First-principles data

rVV10 run on HfSnPt2Se8 (P2/m), -1.2% uniaxial strain along [100] finished: E(ε) − E(0) = 0.921 meV atom⁻¹, uniaxial tensile stress (negative in compression) = -0.998 GPa
DFT (LDA) run on K5H4I (Immm, no. 71) (remark: doubtful) finished: m_e* = 0.68 m_e
DFT (r2SCAN) run on Zn4S3O (P-43m, no. 215) finished: volume per atom = 17.4 Å3/atom
DFT (r2SCAN) run on C54 titanium digermanide (Fddd, no. 70) finished: electrical resistivity at 300 K = 13.9 μΩ cm [experimental value: resistivity 20 μΩ cm]
RS-DDH run on Sc2SrS4 (I422, no. 97) finished: computed energy band gap = 3.17 eV
r2SCAN+D3(BJ)-ATM run on PdLiRbF6 (P312, no. 149) finished: volume per atom = 16.0 Å3/atom
hybrid DFT (HSE06) run on D0a Ni3Ta finished: volume per atom = 11.9 Å3/atom [experimental value: volume 12.22 Å³/atom (diffraction)]
HSE12s run on AlCuSrSi2 (I-4m2, no. 119) finished: computed energy band gap = 0.00 eV
DFT-PBEsol run on NiZr3O (Cmcm, no. 63), biaxially strained by +2% in the (001) plane, cell otherwise fixed (remark: without LO-TO splitting) finished: highest-frequency Γ mode without LO–TO splitting = 397 cm-1
DFT-PBEsol run on ZnSe (Pmmn) finished: computed smallest valence-to-conduction band gap at the same k-point = 1.240 eV [experimental value: ZnSe (F-43m): band gap 2.58 eV (298 K)]
hybrid DFT (HSE06) run on Al3B2As5 (Imm2, no. 44), using the Al3B2P5 cell parameters finished: computed energy band gap = 0.78 eV
DFT (r2SCAN) run on CaZn3V2O8 (R-3m) finished: computed energy band gap = 0.00 eV
DFT-PBEsol run on Zn2CdRb2O4 (C2/m, no. 12) (remark: doubtful) finished: hole effective mass m_h* harmonically averaged over directions = 1.594 m_e
AM05 run on GaSnCsF6 (P1, no. 1), -3.6% axial strain in the [001] direction finished: computed smallest valence-to-conduction band gap at the same k-point = 4.721 eV
SevenNet-0 (machine-learned potential) run on Cu2ScCaGe2 (P-3m1, no. 164) finished: incompressibility = 75 GPa
DFT (r2SCAN) run on WNb2Al (P4/mmm) finished: ρ_0λ within the basal plane = 12.20 10⁻¹⁶ Ω m², product of resistivity and electron mean free path along the c direction = 19.41 10⁻¹⁶ Ω m²
r2SCAN+D3(BJ) run on SiSSe (C2/m, no. 12), at 4 GPa finished: lowest ω_opt(Γ) (< 0 if imaginary) = 97.38 cm-1
HISS run on TiAs (P4/nmm) finished: volume per atom = 16.7 Å3/atom
DFT (r2SCAN) run on Sn3CaTe4 (Pm-3m, no. 221) finished: Voigt–Reuss–Hill shear modulus = 26.23 GPa, isotropic Young's modulus in the Voigt–Reuss–Hill (VRH) scheme = 65.70 GPa, highest phonon frequency at q = 0 for the cell used in the calculation = 168.1 cm-1, ν (Hill average) = 0.252, v_L (polycrystal) = 3.699 km/s, v_t (polycrystal) = 2.129 km/s
hybrid DFT (HSE06) run on SnLa2CaO6 (R3, no. 146) finished: computed energy band gap = 5.54 eV
MACE-MPA-0 (machine-learned potential) run on BiAlZn2O6 (R3, no. 146) finished: single-crystal elastic constant C44 = 19.54 GPa, ν (Hill average) = 0.381, v_L (polycrystal) = 5.398 km/s, v_t (polycrystal) = 2.370 km/s, θ_D from the mean sound velocity = 354.8 K
DFT (r2SCAN) run on AlCo2La (R-3m, no. 166) finished: ρ = 5.944 g cm⁻³, average nearest-neighbor distance = 2.519 Å, a-axis length = 4.214 Å, lattice constant c = 15.46 Å, ⟨d⟩ from the Co site to its 10 NNs = 2.770 Å
hybrid DFT (HSE06) run on Ni2SrGe2 (I4/mmm, no. 139) finished: volume per atom = 17.9 Å3/atom
r2SCAN+rVV10 run on PbNb2O6 (C2/m), -1.5% biaxial strain in the (001) plane finished: volume per atom = 14.4 Å3/atom [experimental value: unstrained PbNb2O6 (R3m): volume 13.62 Å³/atom (diffraction)]